chalcopyrite copper aluminum selenide (I-42d, no. 122), +3% biaxial strain in the (100) plane by LDA → mean atomic volume 21.6 Å³ per atom; vs lab value: unstrained CuAlSe2 (I-42d): volume 21.54 Å³/atom (diffraction)
rhombohedral In<sub>2</sub>Al<sub>5</sub>Sb<sub>6</sub>As (R3m, no. 160), -4.5% biaxial strain in the (0001) plane by r2SCAN-L → mean atomic volume 28.1 Å³ per atom
rhombohedral In<sub>2</sub>Al<sub>3</sub>N<sub>3</sub>P<sub>2</sub> (R3m, no. 160), -1.5% uniaxial strain along [0001] by PET-OMAD-S (machine-learned potential) → mean atomic volume 15.7 Å³ per atom
tetragonal Sc<sub>3</sub>Cu<sub>4</sub> (I4/mmm, no. 139), +0.8% biaxial strain in the (001) plane by PBEsol → mean atomic volume 16.0 Å³ per atom
orthorhombic In<sub>4</sub>GaB<sub>2</sub>P<sub>7</sub> (Imm2, no. 44), +1% biaxial strain in the (010) plane by PBEsol → mean atomic volume 20.2 Å³ per atom
tetragonal TaPt<sub>6</sub>Sb (P4/mmm, no. 123) by MACE-MPA-0 (machine-learned potential) → mean atomic volume 16.7 Å³ per atom
tetragonal EuAuP (I-4m2, no. 119) by PET-OMat-S (machine-learned potential) → mean atomic volume 22.5 Å³ per atom; vs lab value: EuAuP (P63/mmc): volume 22.17 Å³/atom (diffraction)
trigonal Ta<sub>3</sub>NbW<sub>2</sub>C<sub>3</sub> (P3m1, no. 156), P3m1 order with 12% unlike pairs by r2SCAN+SOC → mean atomic volume 13.4 Å³ per atom